Calculated properties

compound, space group, case, observed, method, result
P4Te3, R-3m, -, -, PBE+D3(BJ), mean atomic volume 21.4 Å³ per atom
N-phase sodium niobate, -, -, "NaNbO3 (perovskite, Pbcm): static permittivity 350", GGA-PBEsol, ε(0) 53.4
TiNbO4, #119, -, -, GGA-PBE, heat of formation -2.73 eV atom⁻¹
zinc-blende CdTe, F-43m, at 1 GPa, CdTe (F-43m) at ambient pressure: volume 34.01 Å³/atom (diffraction), GGA-PBEsol, mean atomic volume 33.5 Å³ per atom
ordered CdSe0.5Te0.5, #8, -, -, PBE0@PBE, theoretical Eg (direct) 1.918 eV
BaSrTi2O6 (BST50), #8, uniaxial strain ∥ [100]: -0.5%, "Ba0.5Sr0.5TiO3 (alloy, Pm-3m): optical gap 3.96 eV (film)", PW91, theoretical VBM–CBM gap 2.02 eV
TlPO3, P-421c, +1% uniaxial strain along [001], -, GGA-PBEsol, average transverse strain -0.319 %
W4Re, R-3m, -, -, SCAN, mean atomic volume 15.3 Å³ per atom